According to r2SCAN, a (100)-oriented HgZn2SSe2 surface in I-4m2 (8.0 Å film) has a surface energy of 0.32 J/m^2.
According to PBEsol, ordered GaP0.375As0.5Sb0.125 in Pm has a calculated largest gap near EF of 0.262 eV and a calculated energy of the lowest unoccupied state relative to the highest occupied state of 0.262 eV.
At the sX-LDA level, a titanium dopant on a hafnium site (Ti_Hf) in a sheet of HfS2 (6.25% Ti) shows a valence band maximum below the vacuum level of 6.83 eV.
At the HSEsol+SOC level, a (110)-oriented Nb5In surface in P4/mmm (9.6 Å film) (remark: doubtful: it includes the strain energy of another functional's geometry) shows a surface energy of 2.30 J/m^2.
Measurements on undoped InGaS3 (P61) find a band gap of 2.73 eV (imaging spectroscopic ellipsometry). According to HSE06, Ru substituting for Ga in InGaS3 in P61 (1 in 6) (remark: doubtful) has a calculated largest gap near EF of 0.874 eV.
According to SCAN, a molybdenum dopant on an aluminum site (Mo_Al) in Rh2O3(II)-type Al2O3 (6.25% Mo) (remark: doubtful: differences from other cells or methods may come from unequal k-meshes, smearings or other settings) has a maximum spin magnetic moment on a single atom of 2.466 Bohr magnetons.
According to OFR2, an aluminum dopant on a tin site (Al_Sn) in HfTaSn2S8 in C2/m (1 in 4) has an electronic density of states near the Fermi level (within about 0.4 eV) of 0.355 states/eV per atom.
At the PBEsol level, a (11-20) film of Sr2AsI (about 9 Å thick (on the ordered crystal's own axes), with Sb for the outermost As) shows a valence band maximum below the vacuum level of 3.76 eV.
According to rev-vdW-DF2, HfZrMoS6 in P312 has an E_form of -1.31 eV per atom.
According to PBEsol, a chlorine dopant on an oxygen site (Cl_O) (4-fold site) in CaSc2MoO6 in R3 (1 in 24) has a calculated energy of the lowest unoccupied state relative to the highest occupied state of 0.000 eV.
According to r2SCAN, a hafnium dopant on a niobium site (Hf_Nb) in A15 Nb3Si in Pm-3n (1 in 24) has a length of lattice vector a of 5.110 Å, a mean dopant–neighbour distance over the 14 closest atoms of 2.993 Å and a volume change per atom of 0.658 %.
According to PBEsol+SOC, a vanadium dopant on a tin site in Sr2SnO4 in Cmce (1 in 4) has a M_tot per cell of 0.999 Bohr magnetons, a maximum spin magnetic moment on a single atom of 0.924 Bohr magnetons and a maximum absolute local orbital moment of 0.050 Bohr magnetons.
According to PET-OMat-S (machine-learned potential), a ruthenium dopant on a niobium site (Ru_Nb) (7-fold site) in Nb5Se4 in I4/m (1 in 15) has a substitution energy of 1.47 eV.
According to r2SCAN, a (110)-oriented AlBiS2 surface in P2/c (9.6 Å film) has a calculated lowest direct band-gap energy E_dir of 1.119 eV.
At the optB88-vdW level, Cd5ZnSe5Te in P3 shows a calculated largest gap near EF of 0.598 eV and a calculated energy of the lowest unoccupied state relative to the highest occupied state of 0.598 eV.
At the HISS level, SnSiO4 in Cmmm shows a calculated largest gap near EF of 5.528 eV and a calculated energy of the lowest unoccupied state relative to the highest occupied state of 5.528 eV.
According to r2SCAN, a neutral vacancy on the molybdenum sublattice (V_Mo) (site 3 of 5) in ordered W0.5Mo2.5Ir2Pt in Pmm2 (48-atom cell, from the pure elements) has a formation energy of 3.40 eV.
At the PET-OMat-S (machine-learned potential) level, a (010)-oriented SrPt2InSb surface in P21/m (9.0 Å film) shows a surface energy of 0.62 J/m^2.
At the PBEsol level, a (110)-cut slab of MgIr4 (about 13 Å thick ({210} on the underlying cubic axes)) shows a work function of 5.20 eV.
At the HISS+SOC level, the (001) surface of BaCuBSe3 in C2/m (14.1 Å film) shows a calculated Eg of 2.15 eV.
At the PET-OMat-S (machine-learned potential) level, ScRh6Ga5 in Cmmm shows a G_VRH of 59.08 GPa, a Young's modulus (Voigt–Reuss–Hill average) of 158.8 GPa, a Hill-averaged Poisson ratio of 0.344, a longitudinal wave speed cL in a polycrystal of 5.054 km s⁻¹, a shear sound speed (polycrystalline) of 2.464 km s⁻¹ and an elastic Debye temperature θD of 338.9 K.
At the PBEsol level, Y4Co4InGa in P4/m (remark: doubtful) shows a net spin moment of 0.15 μB per atom.
According to HSE06, a (110)-cut slab of RuPt3 (about 10 Å thick ({100} on the underlying cubic axes), with Au for the outermost Pt) has an electronic density of states near the Fermi level (within about 0.2 eV) of 0.504 states/eV per atom, an electron spin polarization in an energy window around EF of -2.92 % and a maximum spin magnetic moment on a single atom of 2.265 Bohr magnetons.
In the lab, AgInO2 (R-3m) shows an optical gap of 2.1 eV (from a Tauc plot, at an unstated temperature, by diffuse reflectance, on a powder). At the vdW-DF-cx level, a gold dopant on an indium site (Au_In) in delafossite AgInO2 (1 in 7) (remark: doubtful) shows a calculated largest gap near EF of 0.323 eV.